Task: estimate the MACE-MPA-0 (machine-learned potential) result for Zr<sub>2</sub>SnSrO<sub>6</sub> (space group No. 25) (remark: without LO-TO splitting).
Answer: highest Γ-point phonon frequency 701 1/cm

Q: What does LDA give for Sn<sub>5</sub>SSe<sub>2</sub>Te<sub>2</sub> (space group No. 44)?
A: The formation energy from the elements is -0.31 eV/atom.

Task: estimate the optB86b-vdW result for AgSi2 (space group I4/mcm).
Answer: density of states within about 0.2 eV of the Fermi energy 0.417 states/eV per atom

Q: What does PET-OMat-S (machine-learned potential) give for Nb<sub>2</sub>HfN<sub>3</sub> (space group No. 10) (under an applied pressure of 15 GPa)?
A: The V/N is 10.7 Å³/atom.

Q: What does PBE+U give for VSrB<sub>3</sub>O<sub>7</sub> (space group No. 67)?
A: The maximum spin magnetic moment on a single atom is 1.910 μB.

Task: estimate the SevenNet-l3i5 (machine-learned potential) result for AlCu<sub>2</sub>Ag (space group No. 156) (under an applied pressure of 7.5 GPa).
Answer: V/N 13.3 Å³/atom

Task: estimate the GGA-PBEsol result for ScMn6Sn6 (space group P6/mmm) (spins ferromagnetic).
Answer: density of states within about 0.4 eV of the Fermi energy 0.536 states/eV per atom, spin polarization near E<sub>F</sub> -16.12 % and maximum spin magnetic moment on a single atom 2.259 μB
Measurements on ScMn6Sn6 (P6/mmm) find an ordered moment of 2.15 μB (powder, for Mn, 2 K, neutron diffraction).

Q: What does MACE-MPA-0 (machine-learned potential) give for AlScLa<sub>2</sub>O<sub>6</sub> (space group No. 87) ([100] axis strained uniaxially by +2%)?
A: The strain energy E<sub>s</sub> is 3.285 meV/atom and the stress along the uniaxial loading direction (positive for tension) is 4.280 GPa.

Task: estimate the PET-OMAD-S (machine-learned potential) result for ZrZnH<sub>6</sub> (space group No. 166) (under an applied pressure of 10 GPa).
Answer: V/N 6.1 Å³/atom

Q: What does SevenNet-0+D3(BJ) (machine-learned potential) give for rhombohedral double perovskite TaBiBa<sub>2</sub>O<sub>6</sub> ((0001) biaxial strain, ε = -1.6%)?
A: The V/N is 15.8 Å³/atom.

Task: estimate the GGA-PBE result for Sn<sub>2</sub>AuPd<sub>2</sub>Cu (space group No. 164).
Answer: density of states within about 0.2 eV of the Fermi energy 0.290 states/eV per atom

Task: estimate the WC result for Al<sub>2</sub>In<sub>2</sub>P<sub>3</sub>As (space group No. 25).
Answer: formation energy from the elements -0.37 eV/atom

Task: estimate the r²SCAN result for Al<sub>2</sub>Hf<sub>5</sub>C<sub>3</sub> (space group No. 166) (fixed Ti<sub>5</sub>Al<sub>2</sub>C<sub>3</sub> cell).
Answer: density of states within about 0.2 eV of the Fermi energy 0.250 states/eV per atom

Q: What does GGA-PBE give for HfGe<sub>2</sub>SiO<sub>8</sub> (space group No. 47)?
A: The density is 6.486 g/cc, the average nearest-neighbour interatomic distance is 1.894 Å, the lattice parameter along the a axis is 2.935 Å, the lattice constant b is 6.468 Å, the unit cell dimension c is 6.471 Å and the average of the 6 shortest interatomic distances from the Hf site is 2.025 Å.

Task: estimate the LDA result for cubic VN.
Answer: formation energy from the elements -1.48 eV/atom
When it is measured, the formation enthalpy is -52 kcal/mol, or -1.13 eV/atom (298 K).

Task: estimate the GGA-PBEsol result for ordered GaP<sub>0.5</sub>As<sub>0.5</sub> (space group No. 115) ((100) biaxial strain, ε = +1%).
Answer: lowest Γ-point phonon frequency excluding acoustic modes (imaginary reported as negative) 68.94 1/cm